DFT results

lithium cuprate(010) (No. 71), slab thickness = 5.4 Å
functional: DFT (LDA)
calculated band gap: 0.00 eV

ordered ZnSe$_{0.5}$Te$_{0.5}$ (No. 156), Br substituting for Te (BrTe), sublattice concentration 1/9
functional: PBE+D3
calculated widest gap near the Fermi level: 0.708 eV
calculated gap between filled and empty levels: 0.000 eV
observed: undoped ZnSe0.5Te0.5 (alloy, F-43m): band gap = 2.3 eV

chalcopyrite silver aluminum telluride
functional: PET-OMAD-S+D3(BJ) (machine-learned potential)
volume: 28.9 Å³/atom
observed: volume = 29.31 Å³/atom (diffraction)

Zr$_{2}$CSe (No. 166), Pb substituting for Zr (PbZr), sublattice concentration 1/14
functional: DFT (PBE)
density of states within about 0.4 eV of the Fermi level: 0.297 states/eV per atom